{"compound": "Ca2Al3Si4", "space_group": "P21", "method": "r2SCAN+D4", "electronic DOS in a window of about ±0.4 eV centered on the Fermi energy [states/eV per atom]": 0.329}
{"compound": "Sc4In3N7", "space_group": "R3", "system": "Sc-site Lu (Lu_Sc) (site 1 of 2), Lu doping level: 12.5%", "method": "rev-vdW-DF2", "calculated max. energy gap near EF [eV]": 1.787, "calculated occupied-unoccupied gap [eV]": 1.787}
{"compound": "LaCrF6", "space_group": "Fm-3m", "method": "RS-DDH", "calculated E_gap [eV]": 8.74}
{"compound": "Ca3Zn8In3", "space_group": "C2/m", "system": "neutral In vacancy (8-fold site), 28-atom cell, from the pure elements", "method": "vdW-DF2", "remark": "doubtful: it includes the strain energy of another functional's geometry", "defect formation energy [eV]": -0.17}
{"compound": "Li2SrPH", "space_group": "Cmcm", "method": "DFT-HSE06", "heat of formation [eV atom⁻¹]": -0.82}
{"compound": "Cs4IrRhBr10", "space_group": "I4/mmm", "method": "DFT-PBEsol", "magnetic moment [μB per atom]": 0.07}
{"compound": "Zr3TaS8", "space_group": "R-3m", "system": "Bi substituting for Ta, 1 in 4", "method": "optB88-vdW", "substitutional energy [eV]": 2.46}
{"compound": "Ba5V5O14", "space_group": "P-3m1", "system": "Ti substituting for V (site 2 of 3), 1 in 5", "method": "AM05", "remark": "doubtful: it includes the strain energy of another functional's geometry", "substitutional energy [eV]": -1.57}
{"compound": "GST124", "space_group": "R3m", "system": "Sb-site Zn (Zn_Sb) (site 1 of 2), 1 in every 8 substituted", "method": "SOGGA11", "remark": "doubtful: it includes the strain energy of another functional's geometry", "substitutional energy [eV]": -0.48}
{"compound": "orthorhombic CsO4I(001) surface", "system": "21.6 Å thin film", "method": "r2SCAN+rVV10", "VBM depth below vacuum [eV]": 7.63}
{"compound": "SnGeBi2Te5", "space_group": "R3m", "method": "DFT-HSE06", "calculated max. energy gap near EF [eV]": 0.421, "calculated occupied-unoccupied gap [eV]": 0.421}
{"compound": "ordered SnTe0.25Se0.75", "space_group": "Pm-3m", "method": "LAK", "remark": "doubtful: it includes the strain energy of another functional's geometry", "heat of formation [eV atom⁻¹]": -0.22}
{"compound": "TaB2", "space_group": "I41/amd", "system": "(110) surface, 11.2 Å film", "method": "DFT-HSE06", "electronic DOS in a window of about ±0.2 eV centered on the Fermi energy [states/eV per atom]": 0.200}
{"compound": "GaGe2Bi(110) surface", "space_group": "I-42d", "system": "6.4 Å thin film", "method": "r2SCAN+SOC", "calculated E_gap [eV]": 0.00}
{"compound": "ZrTiPd", "space_group": "I4mm", "method": "DFT-r2SCAN", "lattice parameter a [Å]": 3.197, "c [Å]": 10.58}
{"compound": "ordered Hf0.5Ti0.5Ir2Zn", "space_group": "P4/mmm", "system": "neutral missing Zn atom (V_Zn) (site 1 of 2), 32-atom supercell, referenced to the pure elements", "method": "DFT-r2SCAN", "defect formation energy [eV]": 2.25}
{"compound": "zinc germanium nitride", "space_group": "R3m", "system": "neutral antisite Ge on the Zn sublattice (Ge_Zn), 28-atom supercell, referenced to the pure elements", "method": "DFT-r2SCAN", "defect formation energy [eV]": 1.52}
{"compound": "ordered Sn0.5Ge0.5In2Se4", "space_group": "R3m", "system": "neutral missing In atom (V_In) (4-fold site), 28-atom supercell, referenced to the pure elements", "method": "PET-OMAD-S (machine-learned potential)", "defect formation energy [eV]": 0.51}
{"compound": "Na3LaCl6(11-20) surface", "space_group": "R-3", "system": "14.0 Å thin film", "method": "HLE17", "calculated E_gap [eV]": 1.70}
{"compound": "Ba2ZnO3", "space_group": "C2/c", "system": "Zn-site Mn (Mn_Zn), 1 in every 4 substituted", "method": "DFT-r2SCAN", "net μ_spin per cell [μ_B]": 5}
{"compound": "Zr3In", "space_group": "P63/mmc", "method": "DFT-PBEsol", "cell volume per atom [A^3/atom]": 21.6, "measured": "Zr3In (Pm-3m): volume = 22.18 Å³/atom (diffraction)"}
{"compound": "Mg3La3AuIn2", "space_group": "P-62m", "method": "DFT-r2SCAN", "electronic DOS in a window of about ±0.2 eV centered on the Fermi energy [states/eV per atom]": 0.814}
{"compound": "Rh4Co(10-11) surface", "space_group": "R-3m", "system": "9.2 Å thin film", "method": "BEEF-vdW", "work function [eV]": 4.99}
{"compound": "Ba4Ag2N(010) surface", "space_group": "P21/m", "system": "3.8 Å thin film", "method": "MS-PBEl", "remark": "doubtful: it includes the strain energy of another functional's geometry", "γ_surf [J/m2]": 0.29}